Q: What does PBEsol give for the (001) surface of orthorhombic LaScO3 [Pnma] (5.6 Å film)?
A: The mean NN distance is 2.084 Å, the slab thickness between the outermost nuclei is 4.560 Å and the separation of the closest pair of atoms is 1.971 Å.

Task: estimate the TPSS result for a two-dimensional structure of WSSe [Cm] (1-layer-thick film).
Answer: CBM depth below vacuum 3.7 eV

Q: What does PET-OMat-S (machine-learned potential) give for the (11-20) surface of AlGaIn2N4 [P3m1] (8.4-Å-thick slab)?
A: The surface formation energy is 1.3 J/m2.

Q: What does PBE give for the (100) surface of HfNbO4 [Pmmn] (3.6 Å film)?
A: The E_vac − EF is 3.4 eV.

Task: estimate the PBE result for cubic GaN.
Answer: cell volume per atom 12 Å^3/atom
As measured, GaN (P63mc) has a volume of 11.52 Å³/atom (diffraction).

Task: estimate the MACE-MPA-0 (machine-learned potential) result for a neutral Si monovacancy (V_Si) (site 2 of 2) in ZrHfSi2O8 [I-4m2] (36-atom cell, chemical potentials of the pure elements).
Answer: defect formation energy 14.4 eV

Q: What does HSE06@PBE give for RuGeS [Pmn2_1]?
A: The calculated largest Eg near the Fermi energy is 1.254 eV and the calculated energy gap between occupied and unoccupied states is 1.254 eV.

Q: What does r²SCAN give for a neutral native N interstitial (N_i) in ZnGeN2 [P3m1] (periodic cell with 36 atoms) (remark: doubtful)?
A: The total spin magnetic moment of the cell is 0.031 Bohr magnetons and the maximum site-projected spin moment is 0.002 Bohr magnetons.